Sn₂Sb₂Se₅ (#164); r2SCAN+rVV10; bandgap pressure coefficient αP -81.9 meV/GPa; calculated band gap volume deformation potential 3.14 eV; calculated direct-gap volume deformation potential aV 5.55 eV; inverse volume compressibility 38.4 GPa
CaTi₂O₁₀P₂ (#43); r²SCAN; bandgap pressure coefficient αP -26.3 meV/GPa; calculated band gap volume deformation potential 3.10 eV; calculated direct-gap volume deformation potential aV 3.10 eV; inverse volume compressibility 118 GPa
rock-salt lead sulfide; r2SCAN+rVV10; bandgap pressure coefficient αP -63.6 meV/GPa; calculated band gap volume deformation potential 3.85 eV; calculated direct-gap volume deformation potential aV 3.85 eV; inverse volume compressibility 60.6 GPa; vs experiment: pressure slope of the gap = -91.5 meV/GPa (conduction minimum at L), bulk modulus = 58.6 GPa (295 K, Voigt-Reuss-Hill average of measured elastic constants)
InCd₂CuS₄ (#121); r²SCAN; bandgap pressure coefficient αP 49.1 meV/GPa; calculated band gap volume deformation potential -3.25 eV; calculated direct-gap volume deformation potential aV -3.25 eV; inverse volume compressibility 66.2 GPa
Pd₄Ti₃Sb₄ (#121); r²SCAN; bandgap pressure coefficient αP 4.5 meV/GPa; calculated band gap volume deformation potential -0.53 eV; calculated direct-gap volume deformation potential aV -0.93 eV; inverse volume compressibility 117 GPa
MoWCrO₆ (#163); r2SCAN+U; bandgap pressure coefficient αP -19.6 meV/GPa; calculated band gap volume deformation potential 3.75 eV; calculated direct-gap volume deformation potential aV 3.55 eV; relative change in magnetic moment per unit volumetric strain, (dM/M)/(dV/V) 0.11; inverse volume compressibility 191 GPa
VTl₂KSe₄ (#121); r2SCAN+rVV10; bandgap pressure coefficient αP -91.2 meV/GPa; calculated band gap volume deformation potential 2.22 eV; calculated direct-gap volume deformation potential aV 2.22 eV; inverse volume compressibility 24.4 GPa
MoInBa₂O₆ (#166); r2SCAN+U; bandgap pressure coefficient αP -8.6 meV/GPa; calculated band gap volume deformation potential 1.04 eV; calculated direct-gap volume deformation potential aV 1.04 eV; relative change in magnetic moment per unit volumetric strain, (dM/M)/(dV/V) 0.18; inverse volume compressibility 122 GPa
Cd₂O₃H₃Cl (#62); r²SCAN; bandgap pressure coefficient αP 7.3 meV/GPa; calculated band gap volume deformation potential -0.26 eV; calculated direct-gap volume deformation potential aV -0.26 eV; inverse volume compressibility 36.2 GPa
tungsten trioxide (#19); r²SCAN; bandgap pressure coefficient αP 80.8 meV/GPa; calculated band gap volume deformation potential -3.33 eV; calculated direct-gap volume deformation potential aV -3.42 eV; inverse volume compressibility 41.2 GPa; vs experiment: WO3 (P21/c): bulk modulus = 27 GPa
PtScTaO6 (P42nm); r²SCAN; bandgap pressure coefficient αP 6.2 meV/GPa; calculated band gap volume deformation potential -1.40 eV; calculated direct-gap volume deformation potential aV -1.98 eV; inverse volume compressibility 225 GPa
LiHoS2 (R-3m); r²SCAN (remark: 4f levels left out); bandgap pressure coefficient αP -82.2 meV/GPa; calculated band gap volume deformation potential 4.21 eV; calculated direct-gap volume deformation potential aV 2.48 eV; inverse volume compressibility 51.2 GPa
Ag₃PSe₄ (#31); r²SCAN; bandgap pressure coefficient αP 24.8 meV/GPa; calculated band gap volume deformation potential -1.02 eV; calculated direct-gap volume deformation potential aV -1.99 eV; inverse volume compressibility 41.1 GPa
CaF2 (P-62m); r²SCAN; bandgap pressure coefficient αP 31.9 meV/GPa; calculated band gap volume deformation potential -3.13 eV; calculated direct-gap volume deformation potential aV -2.90 eV; inverse volume compressibility 98.1 GPa; vs experiment: CaF2 (cubic, Fm-3m): bulk modulus = 82.7 GPa (single crystal)
Co₂CuCaF₈ (#65); r2SCAN+U; bandgap pressure coefficient αP -31.9 meV/GPa; calculated band gap volume deformation potential 2.85 eV; calculated direct-gap volume deformation potential aV 2.85 eV; relative change in magnetic moment per unit volumetric strain, (dM/M)/(dV/V) 0.06; inverse volume compressibility 89.5 GPa
C₆H₄BrHgNO₂ (#15); r2SCAN+rVV10; bandgap pressure coefficient αP 73.0 meV/GPa; calculated band gap volume deformation potential -1.06 eV; calculated direct-gap volume deformation potential aV -1.26 eV; inverse volume compressibility 14.6 GPa
ZrHSeCl (#160); r2SCAN+rVV10; bandgap pressure coefficient αP -12.7 meV/GPa; calculated band gap volume deformation potential 0.40 eV; calculated direct-gap volume deformation potential aV -0.25 eV; inverse volume compressibility 31.6 GPa
C6H8MnO4S2 (P21212); r2SCAN+rVV10; bandgap pressure coefficient αP -70.1 meV/GPa; calculated band gap volume deformation potential 1.48 eV; calculated direct-gap volume deformation potential aV 1.46 eV; relative change in magnetic moment per unit volumetric strain, (dM/M)/(dV/V) 0.01; inverse volume compressibility 21.1 GPa
C2H6NI2 (P-1); r2SCAN+rVV10; bandgap pressure coefficient αP -42.3 meV/GPa; calculated band gap volume deformation potential 0.55 eV; calculated direct-gap volume deformation potential aV 0.82 eV; inverse volume compressibility 12.9 GPa
NaTaN2 (R-3m); r²SCAN; bandgap pressure coefficient αP -8.7 meV/GPa; calculated band gap volume deformation potential 1.18 eV; calculated direct-gap volume deformation potential aV -1.03 eV; inverse volume compressibility 136 GPa
Mg₂PO₄Cl (#33); r²SCAN; bandgap pressure coefficient αP 85.8 meV/GPa; calculated band gap volume deformation potential -7.01 eV; calculated direct-gap volume deformation potential aV -7.03 eV; inverse volume compressibility 81.7 GPa
Eu₂H₃Cl (#164); r²SCAN; bandgap pressure coefficient αP -65.3 meV/GPa; calculated band gap volume deformation potential 2.85 eV; calculated direct-gap volume deformation potential aV 2.82 eV; relative change in magnetic moment per unit volumetric strain, (dM/M)/(dV/V) 0.00; inverse volume compressibility 43.6 GPa
Mn15O20Br6 (Fm-3m); r2SCAN+U; bandgap pressure coefficient αP 39.2 meV/GPa; calculated band gap volume deformation potential -5.07 eV; calculated direct-gap volume deformation potential aV -5.07 eV; relative change in magnetic moment per unit volumetric strain, (dM/M)/(dV/V) 0.31; inverse volume compressibility 129 GPa
BaI₂·2H₂O (#15); r²SCAN; bandgap pressure coefficient αP 169 meV/GPa; calculated band gap volume deformation potential -4.01 eV; calculated direct-gap volume deformation potential aV -3.84 eV; inverse volume compressibility 23.7 GPa
Sr2ScInSe5 (Cmc21); r2SCAN+rVV10; bandgap pressure coefficient αP -19.9 meV/GPa; calculated band gap volume deformation potential 0.88 eV; inverse volume compressibility 44.5 GPa
K₃NbOHF₇ (#15); r²SCAN; bandgap pressure coefficient αP -12.4 meV/GPa; calculated band gap volume deformation potential 0.32 eV; calculated direct-gap volume deformation potential aV 0.30 eV; inverse volume compressibility 26.2 GPa
VY₃O₆ (#148); r2SCAN+U; bandgap pressure coefficient αP 2.4 meV/GPa; calculated band gap volume deformation potential -0.39 eV; calculated direct-gap volume deformation potential aV -0.49 eV; relative change in magnetic moment per unit volumetric strain, (dM/M)/(dV/V) 0.11; inverse volume compressibility 158 GPa
tetragonal perovskite calcium manganite; r2SCAN+U; bandgap pressure coefficient αP 32.5 meV/GPa; calculated band gap volume deformation potential -6.31 eV; calculated direct-gap volume deformation potential aV -6.15 eV; relative change in magnetic moment per unit volumetric strain, (dM/M)/(dV/V) 0.48; inverse volume compressibility 194 GPa; vs experiment: CaMnO3 (orthorhombic perovskite, Pnma): bulk modulus = 173.4 GPa (powder, synchrotron XRD in diamond anvil cell)
SnAgSbTe₃ (#11); r2SCAN+rVV10; bandgap pressure coefficient αP -19.6 meV/GPa; calculated band gap volume deformation potential 0.57 eV; calculated direct-gap volume deformation potential aV 3.96 eV; inverse volume compressibility 28.9 GPa
PdMn₃O₈ (#166); r2SCAN+U+rVV10; bandgap pressure coefficient αP -28.4 meV/GPa; calculated band gap volume deformation potential 1.35 eV; calculated direct-gap volume deformation potential aV 1.36 eV; relative change in magnetic moment per unit volumetric strain, (dM/M)/(dV/V) 0.11; inverse volume compressibility 47.4 GPa
GaAg₂BS₄ (#82); r²SCAN; bandgap pressure coefficient αP 60.7 meV/GPa; calculated band gap volume deformation potential -4.90 eV; calculated direct-gap volume deformation potential aV -4.61 eV; inverse volume compressibility 80.7 GPa
Ba2CaMoO6 (C2/m); r²SCAN; bandgap pressure coefficient αP 12.3 meV/GPa; calculated band gap volume deformation potential -1.51 eV; calculated direct-gap volume deformation potential aV -1.61 eV; inverse volume compressibility 122 GPa